DFT-PBEsol gives MgGaAlSi10O24 (P1, No. 1) a formation energy from the elements of -2.74 eV per atom.
r2SCAN+rVV10 predicts that ordered CaTe0.5Se0.5 (P6_3/mmc, No. 194) has a mean atomic volume of 29.0 Å3/atom.
DFT-r2SCAN gives Hf2W3Al (R-3m, No. 166) a formation energy from the elements of -0.16 eV per atom.
DFT-r2SCAN gives HfMnHg4 (P4/nmm, No. 129) a mean atomic volume of 22.1 Å3/atom.
r2SCAN+rVV10 predicts that K2Ni(CN)2 (P4_2/mnm, No. 136) has a ρ of 2.09 g/cc, an E_compound − E_competing phases of 204 meV atom⁻¹ and a cohesive energy per atom of 4.79 eV per atom.
the RPA on formation and cohesion (on r2SCAN's orbitals) predicts that Zr2CdC (P6_3/mmc, No. 194) (remark: from hcp Zr) has a random-phase-approximation (RPA) formation energy of -0.62 eV per atom.
DFT-r2SCAN gives Tl2Ti2O5 (Pbam, No. 55) a ρ of 7.21 g/cc, an E_compound − E_competing phases of 121 meV atom⁻¹ and a cohesive energy per atom of 5.46 eV per atom.
DFT-r2SCAN predicts that Cu3AuAl4O8 (R-3m) has a net magnetization of 0.00 μ_B/atom.
DFT-r2SCAN predicts that Co4Sc3Cr2V3O16 (P21) has a highest magnetic moment on any atom of 2.41 μ_B, a saturation magnetic polarisation Js of 0.00 T and an energy advantage of parallel spin alignment over the best alternative arrangement of -81 meV per magnetic atom.
DFT-HSE06 gives Y3Bi5O8I8 (Cmm2, No. 35) a calculated smallest valence-to-conduction band separation at the same k-point of 3.11 eV.
r2SCAN+rVV10 gives Sr2Pa2O7 (Fd-3m) a net magnetization of 0.00 μ_B/atom.
DFT-r2SCAN predicts that interstitial H in Ta7MoN8 (P-6m2) has a binding energy of an extra hydrogen atom to the host lattice of -1.47 eV, a change in cell volume induced by one extra hydrogen atom of 2.9 Å³ and a difference in total cell magnetic moment (with minus without one interstitial H atom) of 0.00 μ_B.
DFT-r2SCAN gives the CsCl-type NiBe(210) surface (non-spin-polarized) a work function of 4.66 eV.
DFT-r2SCAN predicts that CsTi3O6 (Cmcm, No. 63) has a B0 of 64 GPa.
DFT-r2SCAN predicts that the Hf3InGaB3(0001) surface (P321, No. 150) (remark: on (0001), O next to In, H to Ga) has a kinetic barrier to dissociative adsorption of H2O gas with the r2SCAN meta-GGA of 0.66 eV, a H2O dissociation barrier relative to the adsorbed molecule at the r2SCAN level of 0.92 eV, a r²SCAN transition state energy for dissociative chemisorption of H2O of 0.66 eV and a dissociative chemisorption energy of H2O with fragments on neighbouring sites at the r²SCAN level of -0.19 eV.
r2SCAN+rVV10 predicts that CuInSe2 (Pbam, No. 55) has a B0 of 36 GPa. Experiment gives CuInSe2 (I-42d) a bulk modulus of 72 GPa (X-ray diffraction in a diamond anvil cell).
DFT-r2SCAN predicts that Ce3CmO8 (Pm-3m, No. 221) has a calculated derivative of the energy gap with respect to ln V of -2.71 eV, a pressure derivative of the band gap of 14.5 meV per GPa, a calculated dE_g^dir/d ln V of -2.69 eV and an increase in the magnetic moments when the cell volume grows by 1% of 0.46 %.
DFT-r2SCAN gives NaSr3SiS3 (P-1, No. 2) a mean atomic volume of 27.4 Å3/atom.
DFT-r2SCAN predicts that the (001) surface of Ba5Zn3O (P4/mmm) (remark: on the BaO side of (001), with the saddle 0.32 eV below the gas) has a kinetic barrier to dissociative adsorption of NH3 gas with the r2SCAN meta-GGA of 0.00 eV.
DFT-HSE06 predicts that Li2CrO4 (R-3, No. 148) has a calculated energy gap of 4.40 eV.
DFT-r2SCAN gives Lu6Zr21C26 (R-3m, No. 166) a net magnetization of 0.02 μ_B/atom.
DFT-HSE06 predicts that Hf2ZrO6 (Pbcn) has a calculated smallest valence-to-conduction band separation at the same k-point of 6.23 eV, a ρ of 8.15 g/cc and an E_compound − E_competing phases of 27 meV atom⁻¹.
DFT-HSE06 gives Sr2GeO4 (Fddd, No. 70) a calculated energy gap of 5.23 eV.
DFT-r2SCAN predicts that BaSrCa4Ru8Si8 (Amm2) has a calculated energy gap of 0.00 eV.